Simulation summary

PBEsol predicts that Cs$_{3}$H$_{2}$F (Immm, no. 71) has a heat of formation of -1.02 eV atom⁻¹.

r2SCANh predicts that CuAgGeS2Te (Cm) (+1.5% biaxial strain in the (010) plane) has a calculated E$_{gap}$ of 1.11 eV.

HSE06 gives barium peroxide (Cmcm, no. 63) (remark: doubtful: it relaxed to a cell whose proportions differ from the given one's by over 8%) an average volume per atom of 20.8 A^3/atom. Experiment gives BaO2 (I4/mmm) a volume of 16.52 Å³/atom (diffraction).

PET-OMat-S (machine-learned potential) gives Na$_{2}$LiAsSe$_{4}$ (I$\bar{4}$, no. 82) (remark: doubtful: the cell is unstable against strain in DFT) a stiffness matrix element C11 of 39.43 GPa, a stiffness matrix element C12 of 14.62 GPa, a stiffness matrix element C13 of 17.87 GPa, a stiffness matrix element C33 of 20.94 GPa and a stiffness matrix element C44 of 10.39 GPa.